Calculated properties

r2SCAN+rVV10 run on hafnium zirconium vanadium sulfide HfZrV2S8 [P2/m, monoclinic], FM (remark: doubtful: it includes the strain energy of another functional's geometry) finished: E_f = -1.41 eV atom⁻¹
PET-MAD-S 1.6 (machine-learned potential) run on intermetallic RuCu2Al6 [Cmmm, orthorhombic] finished: polycrystalline shear modulus in the Voigt-Reuss-Hill approximation = 37.14 GPa, aggregate Young's modulus Y (VRH) = 99.54 GPa, frequency of the highest optical mode at Γ in the computed cell = 333.5 1/cm, ΔE relative to the I4/mmm configuration = 12.07 meV/atom
PBE run on calcium barium zirconium oxide CaBaZr2O6 [P4mm, tetragonal] finished: mass per unit volume = 5.100 g/cm³, average nearest-neighbor distance = 2.178 Å, a-axis lattice constant = 4.167 Å, cell length c = 8.547 Å, minimum pair distance r_min around Zr sites = 1.991 Å
PBE run on rock-salt CdTe [Fm-3m] (remark: without LO-TO splitting) finished: highest-frequency Γ mode without LO–TO splitting = 68 1/cm [expt.: CdTe (F-43m): highest zone-centre phonon = 141 cm⁻¹ (Raman scattering)]
PBE run on RuO2 [Pa-3] finished: E_f = -0.98 eV atom⁻¹ [expt.: RuO2 (P42/mnm): formation enthalpy = -72 kcal/mol (298 K)]
PET-OMAD-S (machine-learned potential) run on lithium titanium tungsten oxide Li2TiWO6 [R3, rhombohedral] finished: lowest optical-branch frequency at the BZ center (negative for an imaginary mode) = 159.0 1/cm
PBE run on potassium bismuth hafnium oxide KBiHf2O6 [Pmm2, orthorhombic] (remark: doubtful) finished: m_e* = 1.29 m_e
PET-OMat-S (machine-learned potential) run on In2NAs [R3m, rhombohedral], under biaxial strain of -2% in the (0001) plane finished: lowest optical-branch frequency at the BZ center (negative for an imaginary mode) = 53.05 1/cm
HSE06@PBE run on beta-Si3N4, under biaxial strain of +2.25% in the (0001) plane finished: calculated minimum direct band gap = 5.955 eV [expt.: unstrained Si3N4 (c (cubic), Fd-3m): band gap = 4.8 eV]
MACE-MPA-0 (machine-learned potential) run on SiSn [P6_3mc, hexagonal] (remark: without LO-TO splitting) finished: highest-frequency Γ mode without LO–TO splitting = 304 1/cm
PBE run on iridium platinum silicide IrPt3Si4 [Pm, monoclinic] finished: lowest optical-branch frequency at the BZ center (negative for an imaginary mode) = 31.63 1/cm
r2SCAN+D3(BJ) run on yttrium rhodium carbide YRh3C [Pm-3m, cubic], [111] axis strained uniaxially by -1.5% finished: V/N = 14.1 A^3/atom
PBEsol run on TaSi3C4 [P3m1] finished: V/N = 11.3 A^3/atom
r2SCAN+rVV10 run on Nb3Mo3RhAl [Pmm2] finished: V/N = 16.2 A^3/atom
PBE run on In4GaP2As3 [Imm2], +3% biaxial strain in the (100) plane, other dimensions held finished: average nearest-neighbor distance = 2.629 Å, shortest bond length from In to its first coordination sphere = 2.626 Å, longest In–neighbour distance in the first coordination sphere = 2.723 Å
LDA run on magnesium tin antimonide MgSnSb2 [R3m, rhombohedral] (remark: doubtful) finished: DOS within ~0.2 eV of E_F = 0.185 states/eV per atom
LDA run on HfSiO4 [I-4m2, tetragonal] finished: elastic stiffness c33 = 344.2 GPa, elastic stiffness c44 = 54.02 GPa, ν (Hill average) = 0.351, speed of sound (longitudinal, polycrystalline) = 6.880 km s⁻¹, transverse sound velocity v_t of the polycrystalline aggregate = 3.294 km s⁻¹, Debye temperature derived from elastic moduli = 495.8 K
r2SCAN+rVV10 run on SrCuOS [Cmcm, orthorhombic] finished: V/N = 18.6 A^3/atom
PBEsol run on vacancy-ordered double perovskite Cs2SnCl6 [Fm-3m] finished: low-frequency dielectric constant = 6.1
PBE run on lithium tin tungsten sulfide Li6SnWS8 [P-42m, tetragonal] finished: elastic stiffness c44 = 1.57 GPa
LDA run on zinc tin oxide ZnSnO2 [P4mm, tetragonal] finished: calculated energy gap = 1.45 eV
CHGNet 0.3.0 (machine-learned potential) run on dhcp Al, under biaxial strain of +3% in the (0001) plane finished: V/N = 16.8 A^3/atom [expt.: unstrained Al (Fm-3m): volume = 16.60 Å³/atom (diffraction)]
PBE run on NbSe2, sheet, +2% uniaxial strain along a shortest lattice vector finished: WF = 5.56 eV
SevenNet-0 (machine-learned potential) run on La2RuAlO6 [P4/mmm] finished: lowest optical-branch frequency at the BZ center (negative for an imaginary mode) = -179.5 1/cm
revPBE+D3(BJ) run on rhombohedral Sb [R-3m, rhombohedral], under biaxial strain of -1% in the (0001) plane finished: E_strain = 1.933 meV/atom, direction-averaged in-plane stress σ_ip (positive for tension) = -0.779 GPa
PBEsol run on Nb3AsP2 [Cm], Cm order with 42% unlike pairs (remark: doubtful: it includes the strain energy of another functional's geometry) finished: E_f = -0.97 eV atom⁻¹
revPBE run on V3Al2N [P4132] finished: DOS within ~0.4 eV of E_F = 0.597 states/eV per atom
r²SCAN run on cubic perovskite LaFeO3 finished: DOS within ~0.2 eV of E_F = 0.301 states/eV per atom, spin polarisation near the Fermi level = -34.71 %, largest on-site spin moment = 3.687 μB [expt.: LaFeO3 (Pnma): ordered moment = 4.4 μB (for Fe, 110 K, neutron powder diffraction)]
MACE-MPA-0 (machine-learned potential) run on AuIn4 [Ccce] finished: polycrystalline shear modulus in the Voigt-Reuss-Hill approximation = 6.91 GPa, aggregate Young's modulus Y (VRH) = 19.66 GPa, ν (Hill average) = 0.423, speed of sound (longitudinal, polycrystalline) = 2.464 km s⁻¹, transverse sound velocity v_t of the polycrystalline aggregate = 0.902 km s⁻¹, Debye temperature derived from elastic moduli = 103.4 K
PBEsol run on La2TiCoO6 [Fm-3m] finished: E_f = -2.91 eV atom⁻¹
PBE run on gallium tantalum carbide GaTaC2 [P6_3mc, hexagonal] finished: mass per unit volume = 8.169 g/cm³, average nearest-neighbor distance = 2.035 Å, a-axis lattice constant = 3.439 Å, cell length c = 10.90 Å, mean distance between the tantalum site and the 4 closest atoms = 2.064 Å
r2SCAN+D4 run on AuIn3 [P63/mmc] finished: DOS within ~0.2 eV of E_F = 0.373 states/eV per atom